Formula & Symmetry & Functional & Result & measured \\
\hline
skutterudite rhodium triarsenide & - & r2SCAN+rVV10 & c$_{33}$ 256 GPa; c$_{44}$ 80.6 GPa; c$_{66}$ 80.6 GPa & - \\
Mn7SiO12 & I41/acd & hybrid DFT (HSE06) & c$_{33}$ 328 GPa; c$_{44}$ 82.1 GPa; c$_{66}$ 58.4 GPa & - \\
defect chalcopyrite mercury selenogallate & I$\bar{4}$, tetragonal & revTPSS & formation energy from the elements -0.50 eV/atom & - \\
A15 V3Si & Pm-3n & PBE+D3 & incompressibility 214 GPa & bulk modulus = 176 GPa (300 K) \\